DFT results

Compound & Symmetry & System & Theory & Remark & Result & expt. \\
\hline
ScAg$_{2}$Sn & P3m1 & - & r2SCAN meta-GGA & - & ρ 7.68 g/cm3; signed distance to the hull of all other phases (positive above) 20 meV atom⁻¹; cohesion energy 3.61 eV/atom; total DOS at the Fermi energy 0.23 per eV per atom & - \\
Li$_{2}$Mn$_{3}$Ga$_{2}$Te$_{8}$ & P-4 & - & r2SCAN meta-GGA & - & shear elastic modulus 7 GPa; Young's modulus (Y) 20 GPa & - \\
YCu$_{3}$CrTc$_{3}$O$_{12}$ & R-3 & - & r2SCAN+U & - & shear elastic modulus 101 GPa; Young's modulus (Y) 264 GPa & - \\
CmPS$_{3}$ & P2$_{1}$/c & - & r2SCAN+rVV10 & - & atomic volume 21.9 A^3/atom & - \\
Sn$_{2}$GeSi & Cm & - & r2SCAN meta-GGA & - & atomic volume 27.8 A^3/atom & - \\
SrCuS$_{2}$O$_{6}$ & P-1 & - & r2SCAN meta-GGA & the magnetic order is undecided & largest local moment 0.44 Bohr magnetons; μ_0M_s 0.04 T; energetic preference for ferromagnetism over the lowest-lying alternative ordering -1 meV per magnetic atom & - \\
Ge3N4 & P-43m & (100) surface & r2SCAN meta-GGA & - & ionization energy 5.61 eV & - \\
AgCu2PO4 & P1 & - & r2SCAN+rVV10 & - & ρ 5.89 g/cm3; total DOS at the Fermi energy 0.103 per eV per atom & - \\
Sr$_{2}$PtH$_{2}$I$_{2}$ & P-3m1 & - & r2SCAN+rVV10 & - & total magnetic moment per atom 0.00 μB/atom & - \\
Na$_{3}$CdOF$_{3}$ & P4/mmm & - & an optimally tuned hybrid (PBE-based, with a spin-orbit correction) & - & calculated difference between the minimum direct gap and the fundamental gap with the optimally tuned hybrid functional 2.09 eV & - \\
Na$_{2}$MgSc$_{2}$Te$_{5}$ & C2/m & - & r2SCAN+rVV10 & - & shear elastic modulus 25 GPa; Young's modulus (Y) 63 GPa & - \\
BaMg2In2N4 & I41/a & - & r2SCAN meta-GGA & - & formation energy from the elements -0.58 eV/atom & - \\
EuNb$_{2}$V$_{2}$ & I4/mmm & - & r2SCAN meta-GGA & - & largest local moment 6.84 Bohr magnetons; μ_0M_s 0.00 T; spin polarization ratio at the Fermi energy (absolute value) 0.00 %; energetic preference for ferromagnetism over the lowest-lying alternative ordering -33 meV per magnetic atom & - \\
ZrW & R-3m & - & r2SCAN meta-GGA & - & formation energy from the elements -0.01 eV/atom & - \\
YTaN & Pmmn & no spin & r2SCAN meta-GGA & - & formation energy from the elements -1.21 eV/atom & - \\
ZnSnO & Cm & - & r2SCAN+rVV10 & - & ρ 6.41 g/cm3; signed distance to the hull of all other phases (positive above) 124 meV atom⁻¹; cohesion energy 3.65 eV/atom; total DOS at the Fermi energy 0.16 per eV per atom & - \\
SrCo$_{3}$(P$_{2}$O$_{7}$)$_{2}$ & P2$_{1}$/c & - & r2SCAN+U & - & total magnetic moment per atom 0.00 μB/atom & - \\
NiCoO$_{3}$ & R3 & - & HSE06 hybrid DFT & - & largest local moment 1.64 Bohr magnetons; μ_0M_s 0.27 T; energetic preference for ferromagnetism over the lowest-lying alternative ordering 4 meV per magnetic atom & - \\
CsMg(BF4)3 & R-3 & - & G0W0 from r2SCAN, before the exciton & - & calculated G0W0 band gap without excitonic effects 13.67 eV & - \\
MgZrSnO$_{4}$ & C2/m & - & r2SCAN+rVV10 & - & total magnetic moment per atom 0.00 μB/atom & - \\
SrAlC2 & C2/m & - & r2SCAN meta-GGA & - & total magnetic moment per atom 0.00 μB/atom & - \\
CaC2 & R-3m & - & r2SCAN meta-GGA & - & total magnetic moment per atom 0.00 μB/atom & - \\
Ti$_{4}$Mn$_{4}$AlH$_{2}$ & Cmcm & - & r2SCAN meta-GGA & - & shear elastic modulus 56 GPa; Young's modulus (Y) 133 GPa & - \\
Cs$_{5}$Ni$_{2}$Fe$_{3}$O$_{10}$ & I-42d & transition: Néel & HSE06 fit to orders, Monte Carlo & - & Néel temperature from HSE06 energy mapping 791 K & - \\
Ag$_{12}$Au$_{17}$ & I-43m & - & r2SCAN meta-GGA & - & ρ 14.96 g/cm3; signed distance to the hull of all other phases (positive above) 94 meV atom⁻¹; cohesion energy 3.15 eV/atom; total DOS at the Fermi energy 0.24 per eV per atom & - \\
TeS$_{2}$ (tellurium disulfide) & P2/c & - & r2SCAN+D4 & - & formation energy from the elements 0.07 eV/atom & - \\
Ta$_{2}$MnIr$_{3}$GaGe$_{2}$ & P3m1 & - & r2SCAN meta-GGA & - & formation energy from the elements -0.53 eV/atom & - \\
ScB$_{2}$C$_{2}$ & Pbam & - & r2SCAN meta-GGA & - & shear elastic modulus 160 GPa; Young's modulus (Y) 379 GPa & - \\
Cu$_{3}$AlAs$_{2}$ & P-4m2 & - & r2SCAN+rVV10 & - & atomic volume 14.7 A^3/atom & - \\
zinc-blende rhenium mononitride & - & - & r2SCAN meta-GGA & - & total magnetic moment per atom 0.00 μB/atom & - \\
Ti$_{2}$GeWN$_{6}$ & P2$_{1}$/m & - & r2SCAN meta-GGA & - & total magnetic moment per atom 0.00 μB/atom & - \\
CaSn$_{3}$ & Pm-3m & - & GGA-PBEsol & - & atomic volume 25.8 A^3/atom & volume = 26.49 Å³/atom (diffraction) \\